Simulation summary

TaP in No. 109, (110) slab, d_slab = 8.2 Å
functional: WC
computed band gap: 0.00 eV
experiment: bulk TaP (I41md): band gap = 0 eV (metallic, no gap)

Ge2Sb4SeTe7 in Cm
functional: HSE06@PBE
remark: doubtful: the step to a band edge, which was taken from another method's bands, may not hold here
computed band gap: 0.40 eV

ferroelectric LiNbO₃, (112̄0) slab, d_slab = 7.8 Å
functional: DFT (PBE)
computed band gap: 3.07 eV
experiment: bulk LiNbO3 (ferroelectric, R3c): optical gap = 3.78 eV (direct, optical absorption)

HfTiO4 in I41md, (110) surface, 9.4 Å film
functional: HSEsol
computed band gap: 4.57 eV
experiment: HfTiO4 (orthorhombic, Pbcn): optical gap = 3.42 eV (film, annealed, indirect allowed transition, XPS Hf:Ti 0.38:0.62, optical absorption)

ZrSn₂S₆ in No. 12
functional: HSE06@PBE
computed band gap: 1.59 eV

HfSeTe in No. 156, 2D sheet, 2 ML
functional: DFT (PBEsol)
computed band gap: 0.00 eV

Pd₂Si in No. 189, (101̄0) slab, d_slab = 5.6 Å
functional: DFT-LDA
computed band gap: 0.00 eV
experiment: bulk Pd2Si (P-62m): band gap = 0 eV (a metal, no gap)

BN in No. 187, 2D sheet, 4 ML
functional: HSE06@PBE
computed band gap: 5.64 eV
experiment: BN (P-6m2): optical gap = 6.15 eV (nanostructure, 1 layer, 4 K, deep-UV reflectance contrast)

Pb2SSe in R-3m, (11-20) surface, 4.3 Å film
functional: HSE06 hybrid DFT
computed band gap: 2.32 eV
experiment: bulk PbS0.5Se0.5 (alloy, Fm-3m): band gap = 0.33 eV (300 K)

BiSbSeTe₂ in No. 12, 2D sheet, 3 ML
functional: HSE06@PBE
computed band gap: 0.52 eV

theta-Al₂O₃
functional: PW91
computed band gap: 4.40 eV
experiment: band gap = 7.4 eV (θ)

NbCo₆Ge₆ in No. 191, (101̄1) slab, d_slab = 7.5 Å
functional: r2SCAN meta-GGA
computed band gap: 0.00 eV

TaAl₁₂, (001)-oriented slab, t ≈ 8 Å, outermost Al atoms replaced with Ag
functional: HSE06 hybrid DFT
computed band gap: 0.00 eV

MoO₃ in No. 63
functional: HSE06@PBE
computed band gap: 3.01 eV
experiment: MoO3 (orthorhombic alpha-MoO3, Pnma): band gap = 3.2 eV

Al₃As₂Sb in No. 156, (112̄0) slab, d_slab = 8.3 Å
functional: DFT (PBEsol)
computed band gap: 0.81 eV

SnTe2 in Pa-3, (001) surface, 11.2 Å film
functional: r2SCAN meta-GGA
computed band gap: 0.00 eV

Na2TeO3 in Pma2
functional: PBE+D4
computed band gap: 2.60 eV

ordered Mg₀.₅Zn₀.₅O in No. 156, (112̄0) slab, d_slab = 9.9 Å
functional: HSE06@PBE
computed band gap: 3.75 eV
experiment: Mg0.5Zn0.5O (alloy): band gap = 4.5 eV (film, metastable solid solution)

YAl₂ in No. 141
functional: DFT (PBEsol)
computed band gap: 0.00 eV
experiment: YAl2 (Fd-3m): band gap = 0 eV (a metal, no gap)

LiPd₂Sb in No. 225, (110) slab, d_slab = 11.3 Å
functional: PBE+SOC
computed band gap: 0.00 eV

MoRuSi in No. 216, (110) slab, d_slab = 6.1 Å
functional: DFT-LDA
computed band gap: 0.00 eV

HfZrS₃Se in No. 6
functional: rev-vdW-DF2
computed band gap: 0.56 eV

4H-SnS₂, 2D sheet, 2 ML
functional: HSE06 hybrid DFT
computed band gap: 2.26 eV
experiment: bulk SnS2 (4-layer polytype, P63mc): band gap = 2.22 eV (optical absorption)

ferroelectric LiTaO₃ in No. 161
functional: PBE0@PBE
computed band gap: 6.33 eV
experiment: band gap = 4.7 eV